Calculated properties

| formula | space group | case | functional | remark | result | experimental value |
|---|---|---|---|---|---|---|
| NbRu₂Al₃ | P4/mmm, tetragonal | shear strain of +3.38% between the [001] and [100] directions | HSE12s | - | average DOS within approximately ±0.2 eV of the Fermi level 0.322 states/eV per atom | - |
| LiGaTe₂ (lithium gallium telluride) | I4/mcm, tetragonal | - | PBEsol | - | average DOS within approximately ±0.2 eV of the Fermi level 0.081 states/eV per atom | - |
| ordered SrSb₁.₅As₀.₅P | P1, triclinic | - | PBEsol | - | average DOS within approximately ±0.2 eV of the Fermi level 0.078 states/eV per atom | - |
| ScNiAl₂ | Cmcm, orthorhombic | uniaxial strain ε = +3.6% along [100] | PBEsol | - | average DOS within approximately ±0.2 eV of the Fermi level 0.480 states/eV per atom; elastic strain energy 8.530 meV per atom; applied uniaxial stress (σ > 0 for tension) 4.924 GPa | - |
| LaLi₃Al₂ | P6/mmm, hexagonal | - | revTPSS | doubtful: the cells may differ in a second way, such as a distortion that only some of them made, so their differences needn't come from the stated change | average DOS within approximately ±0.2 eV of the Fermi level 0.717 states/eV per atom | - |
| Fe₆CGe₂ | P6̄2m, hexagonal | - | rMGGAC | - | average DOS within approximately ±0.2 eV of the Fermi level 0.374 states/eV per atom; spin polarization around the Fermi energy -31.21 %; max. atomic spin moment m_s 2.501 μB | - |
| NbNi₇ | P6̄m2, hexagonal | - | PBEsol+SOC | - | average DOS within approximately ±0.2 eV of the Fermi level 1.412 states/eV per atom | - |
| Hf3Zr2N5 | C2/m | - | PBEsol | - | average DOS within approximately ±0.2 eV of the Fermi level 0.316 states/eV per atom | - |
| Ta₄AlW₅ | P4/mmm, tetragonal | biaxially strained by -1.2% in the (100) plane | HSE06 | - | average DOS within approximately ±0.2 eV of the Fermi level 0.567 states/eV per atom; elastic strain energy 5.793 meV per atom; mean in-plane stress (negative in compression) -4.833 GPa | - |
| CoPdSi₂ | P2₁, monoclinic | - | LAK | - | average DOS within approximately ±0.2 eV of the Fermi level 0.408 states/eV per atom | - |
| Ir₇Ag | Fm3̄m, cubic | - | PBEsol | - | average DOS within approximately ±0.2 eV of the Fermi level 1.332 states/eV per atom; shear modulus (VRH average) 170.8 GPa; VRH-averaged elastic modulus E 439.7 GPa; second-order elastic constant C11 506.9 GPa; second-order elastic constant C12 262.6 GPa; second-order elastic constant C44 213.8 GPa | - |
| Ti₂Mo₂C₃N | R3̄m, rhombohedral | cell parameters taken from Ti₂Cr₂C₃N | r2SCAN | - | average DOS within approximately ±0.2 eV of the Fermi level 0.278 states/eV per atom | - |
| Pd₂AgCu₂In | P3m1, trigonal | - | PBEsol | - | average DOS within approximately ±0.2 eV of the Fermi level 0.332 states/eV per atom | - |
| La3LuBiSb3 | Amm2 | -0.75% biaxial strain in the (001) plane | r2SCAN | - | average DOS within approximately ±0.2 eV of the Fermi level 0.094 states/eV per atom; elastic strain energy 1.445 meV per atom; mean in-plane stress (negative in compression) -0.841 GPa | - |
| O'3-NaNiO2 | C2/m | -0.75% biaxial strain in the (001) plane | LDA | - | average DOS within approximately ±0.2 eV of the Fermi level 0.367 states/eV per atom; average Fermi velocity 1.461 10⁵ m/s; spin polarization around the Fermi energy 94.72 %; max. atomic spin moment m_s 0.690 μB; elastic strain energy 1.189 meV per atom; mean in-plane stress (negative in compression) -2.475 GPa | unstrained NaNiO2 (monoclinic Jahn-Teller distorted layered structure, C2/m): ordered moment 1 μB (powder, for Ni, neutron diffraction) |
| UNCl | P4/nmm | - | r2SCAN | doubtful | average DOS within approximately ±0.2 eV of the Fermi level 0.563 states/eV per atom; spin polarization around the Fermi energy 100 % | - |
| cubic Laves phase HfW₂ | - | - | r2SCAN | - | average DOS within approximately ±0.2 eV of the Fermi level 0.366 states/eV per atom; shear modulus (VRH average) 103.3 GPa; VRH-averaged elastic modulus E 270.3 GPa; second-order elastic constant C11 353.7 GPa; second-order elastic constant C12 175.9 GPa; second-order elastic constant C44 114.2 GPa | - |
| VMo₂SiN₂ | P4mm, tetragonal | - | r2SCAN | - | average DOS within approximately ±0.2 eV of the Fermi level 0.564 states/eV per atom | - |
| Sc₃CoPt₂ | P4/mmm, tetragonal | - | PBEsol | - | average DOS within approximately ±0.2 eV of the Fermi level 0.591 states/eV per atom; spin polarization around the Fermi energy -3.57 %; max. atomic spin moment m_s 0.594 μB; spin-orbit-induced magnetic anisotropy energy (positive for an easy axis) 0.016 meV per atom; MCA energy density (+ easy axis, − easy plane) 0.159 MJ/m³; orbital magnetic moment μ_L of the most magnetic species 0.040 μB | - |
| MoCo₅ | Cmmm, orthorhombic | - | LDA | - | average DOS within approximately ±0.2 eV of the Fermi level 1.441 states/eV per atom; spin polarization around the Fermi energy -18.96 %; max. atomic spin moment m_s 1.105 μB | - |
| Co₂NiAl₃ | P4/mmm, tetragonal | - | TM | - | average DOS within approximately ±0.2 eV of the Fermi level 0.554 states/eV per atom | - |
| Mg₄Rh₂PtAu | R3̄m, rhombohedral | - | LDA | - | average DOS within approximately ±0.2 eV of the Fermi level 0.190 states/eV per atom | - |
| ordered Ba₀.₅Ca₀.₅Ta₀.₅Nb₀.₅O₃ | F4̄3m, cubic | - | HSE06 | - | average DOS within approximately ±0.2 eV of the Fermi level 0.223 states/eV per atom | - |
| LaHgGa | P6₃/mmc, hexagonal | - | r2SCAN | - | average DOS within approximately ±0.2 eV of the Fermi level 0.630 states/eV per atom | - |